DFT results

* 2H epsilon-GaSe, isolated sheet, 1 layer: DFT (LDA) E<sub>vac</sub> − E<sub>VBM</sub> 6.08 eV [measured: GaSe (P-6m2): ionisation energy 5.4 eV (ultraviolet photoemission in ultrahigh vacuum)]